First-principles data

CaPb5SnGeO2 (Amm2) by r2SCAN meta-GGA => average volume per atom 24.9 A^3/atom
ordered Nb₄NiSn₀.₅Si₀.₅ (P422) by r2SCAN meta-GGA => average volume per atom 16.8 A^3/atom
PtSn3P2 (P1) by PET-MAD-S 1.6 (machine-learned potential) => average volume per atom 23.0 A^3/atom
ordered Sn₀.₂₅Si₀.₇₅O₂ (C2) by DFT-LDA => average volume per atom 12.7 A^3/atom
VAlO₃ (R-3), -3% biaxial strain parallel to (0001) by MACE-MPA-0 (machine-learned potential) => average volume per atom 9.3 A^3/atom
cubic perovskite LaAlO₃, -1% biaxial strain parallel to (111) by RPBE+D3 => average volume per atom 10.9 A^3/atom; vs experiment: unstrained LaAlO3 (Pm-3m): volume = 11.08 Å³/atom (diffraction)
NaCoZr2H11 (C2/m) by DFT (PBE) => average volume per atom 9.0 A^3/atom
TiSiC2 (P63mc) by DFT (PBEsol) => average volume per atom 11.6 A^3/atom
tetragonal Ta₅Si₃, -0.5% biaxial strain parallel to (001) by SevenNet-l3i5 (machine-learned potential) => average volume per atom 16.0 A^3/atom; vs experiment: unstrained Ta5Si3 (I4/mcm): volume = 15.44 Å³/atom (diffraction)
Ag₉In₂Sn (P-3m1) by r2SCAN meta-GGA => average volume per atom 18.5 A^3/atom
Zn₂PI (P3m1) by PBE+D3(BJ) => average volume per atom 25.3 A^3/atom
tetragonal SrRuO₃ (I4/mcm), +2% uniaxial deformation along [110] by DFT (PBE) => average volume per atom 12.6 A^3/atom; vs experiment: unstrained SrRuO3 (Pnma): volume = 12.08 Å³/atom (diffraction)
TlInNP (R3m), at p = 3 GPa by DFT (PBEsol) => average volume per atom 20.2 A^3/atom
Rb₂SnI₆ (Fm-3m) by DFT (PBEsol) => average volume per atom 41.9 A^3/atom; vs experiment: volume = 43.36 Å³/atom (diffraction)
NaLuO₂ (I4₁/amd), +2.25% biaxial strain parallel to (001) by optB88-vdW => average volume per atom 13.3 A^3/atom
ordered Ga₀.₅In₀.₅N (P-4m2) by PBE+D3(BJ) => average volume per atom 13.5 A^3/atom
ordered PbZr₀.₅Ti₀.₅O₃ (Fm-3m) by r2SCAN meta-GGA => average volume per atom 13.2 A^3/atom
CSi2 (P3m1) by DFT (PBEsol) => average volume per atom 12.6 A^3/atom
SiSn (F-43m) by DFT (PBE) => average volume per atom 28.1 A^3/atom
B2 HfCo by PET-OMat-S (machine-learned potential) (remark: not the ground state) => average volume per atom 15.7 A^3/atom; vs experiment: volume = 15.84 Å³/atom (diffraction)
HfZr₂Ni₃ (Amm2) by DFT (PBE) => average volume per atom 16.6 A^3/atom
Mn₂Te₃ (R-3c) by DFT (PBEsol) => average volume per atom 22.0 A^3/atom
ordered Sr₀.₅Ca₀.₅Cd₂Sb₂ (P-3m1), +0.5% biaxial strain parallel to (0001) by DFT (PBEsol) => average volume per atom 29.0 A^3/atom
Ca₂LiGe (F-43m) by DFT (PBEsol) => average volume per atom 23.2 A^3/atom